Calculated properties

compound	symmetry	case	functional	average volume per atom [Å³ per atom]	lab value
TiAl₂	Cmcm, no. 63	-	PET-OMat-S (machine-learned potential)	16.2	TiAl2 (Cmmm): volume = 16.09 Å³/atom (diffraction)
KSeO₄	P-1, no. 2	+0.75% uniaxial strain along [100]	DFT-HSE06	18.3	-
Au₂CdPbS₃Te	Cm, no. 8	-	HISS	26.5	-
CaHfN2	Imma	C2/m order	DFT-r2SCAN	12.8	-